First-principles data

Formula, Symmetry, measured, Method, Remark, Highest phonon wavenumber at q = 0 (without LO–TO splitting) [cm-1]
strontium tungstate, P4/nbm, SrWO4 (I41/a): highest zone-centre phonon 921 cm⁻¹ (room-temperature Raman scattering), r2SCAN, without LO-TO splitting, 921
NH4NaPO3F·H2O, Pc, -, r2SCAN+rVV10, without LO-TO splitting, 3596